Simulation summary

r2SCAN meta-GGA run on BiHfGe2O8 (I-4m2) finished: average volume per atom = 12.4 Å³ per atom
r2SCAN+rVV10 run on Ba4PdSBr2 (P2/m) finished: average volume per atom = 35.6 Å³ per atom
r2SCAN+U run on NiHgGe2O6 (C2/c, monoclinic) finished: average volume per atom = 12.2 Å³ per atom
r2SCAN+rVV10 run on C15H14Br2O4 (P-1, triclinic) finished: average volume per atom = 10.2 Å³ per atom
r2SCAN meta-GGA run on ZrCoKS3 (Cmcm, orthorhombic) finished: average volume per atom = 21.5 Å³ per atom
r2SCAN+rVV10 run on SnMgCs2Br6 (Fm-3m, cubic) finished: average volume per atom = 34.5 Å³ per atom
r2SCAN+U run on Na3Li3Cr2F12 (Ia-3d) finished: average volume per atom = 11.5 Å³ per atom [observed: volume 11.71 Å³/atom (diffraction)]
r2SCAN meta-GGA run on AgPdTi (I4mm, tetragonal) finished: average volume per atom = 16.0 Å³ per atom
r2SCAN+U run on RaPuP2O8 (C2/c, monoclinic) finished: average volume per atom = 13.4 Å³ per atom
r2SCAN+rVV10 run on C18H16FN (P-1, triclinic) finished: average volume per atom = 8.8 Å³ per atom
r2SCAN meta-GGA run on Pt3Ba2O8 (R-3m, rhombohedral) finished: average volume per atom = 15.6 Å³ per atom
r2SCAN+rVV10 run on AlGaHgTe4 (I-4, tetragonal) finished: average volume per atom = 32.0 Å³ per atom